| compound | space group | system | experiment | method | volume [Å³ per atom] |
|---|---|---|---|---|---|
| Mo3InTe3 (molybdenum indium telluride) | P63/m | - | - | PET-OMAD-S (machine-learned potential) | 24.7 |
| InF3 | Pm-3m | -2.4% biaxial strain in the (001) plane | unstrained InF3 (R-3c): volume 15.19 Å³/atom (diffraction) | PBEsol | 16.9 |
| rhombohedral Bi2Se3 | R-3m | - | volume 28.38 Å³/atom (diffraction) | GFN1-xTB (tight binding) | 25.7 |
| SrAuMnAs2 (strontium gold manganese arsenide) | I-4m2 | - | - | PBEsol | 20.9 |
| Ge13Si | R3m | -3% biaxial strain in the (10-10) plane | - | Tersoff (force field) | 21.4 |
| alpha-WP2 | - | -0.8% uniaxial strain along [010] | unstrained WP2 (C2/m): volume 14.60 Å³/atom (diffraction) | rev-vdW-DF2 | 14.7 |
| ZrTiO4 | Pmma | -3% biaxial strain in the (001) plane | - | r2SCAN | 12.6 |
| corundum-type In2O3 | - | +0.5% biaxial strain in the (10-10) plane | unstrained In2O3 (R-3c): volume 12.61 Å³/atom (diffraction) | PBE | 13.3 |
| RuOS | Cmmm | - | - | vdW-DF-C09 | 13.5 |
| TiWC (titanium tungsten carbide) | P3m1 | - | - | PBEsol | 12.3 |
| beta-quartz GeO2 | - | at 4 GPa | GeO2 (P42/mnm) at ambient pressure: volume 9.23 Å³/atom (diffraction) | rigid-ion Morse (force field) | 16.5 |
| TaWCo6 | P4/mmm | - | - | PET-OMat-S (machine-learned potential) | 11.8 |